At the r²SCAN0 level, cesium manganese bromide (space group No. 194) shows a theoretical least direct gap of 5.99 eV. According to SCAN, tetragonal LaOCl (space group P4/nmm) has a theoretical least direct gap of 4.62 eV. At the B3LYP level, B1 gadolinium nitride shows a theoretical least direct gap of 1.08 eV. As measured, GdN (Fm-3m) has a smallest direct gap of 1.49 eV (film, 80 nm, 300 K, optical absorption). According to optB86b-vdW, Th3N4 (space group R-3m) has a theoretical least direct gap of 1.88 eV. At the PBE0 level, Fe2BP3O12 (space group No. 176) (structure from r2SCAN with a Hubbard U correction) shows a theoretical least direct gap of 4.93 eV. At the r²SCANh level, layered perovskite lanthanum dititanate (space group No. 4) (using the r²SCAN-relaxed structure) shows a theoretical least direct gap of 4.21 eV. In experiments on La2Ti2O7 (P21), the optical gap is 4.0 eV. According to G₀W₀@r²SCAN, AgAlTe2 (space group I-42d) (on the r2SCAN+rVV10 structure) has a theoretical least direct gap of 2.31 eV. Experimentally, it has a band gap of 2.27 eV (chalcopyrite, direct). At the PBE0 level, α-dibismuth trimolybdenum dodecaoxide (using the r²SCAN-relaxed structure) shows a theoretical least direct gap of 4.43 eV. Experimentally, it has a band gap of 2.88 eV.